{"formula": "Li2RhAlO4", "sg": "P-3m1", "xc": "GGA-PBEsol", "volume [Å³ per atom]": 10.7}
{"formula": "CsYSn2O6", "sg": "I-42m", "xc": "GGA-PBEsol", "volume [Å³ per atom]": 13.5}
{"formula": "fluorite-type ScH2", "sg": "Fm-3m", "case": "under biaxial strain of +2% in the (001) plane", "xc": "r²SCAN", "volume [Å³ per atom]": 9.3, "measured": "unstrained ScH2 (Fm-3m): volume 9.12 Å³/atom (diffraction)"}
{"formula": "ZrTiVSi3", "sg": "Amm2", "xc": "AM05", "volume [Å³ per atom]": 15.1}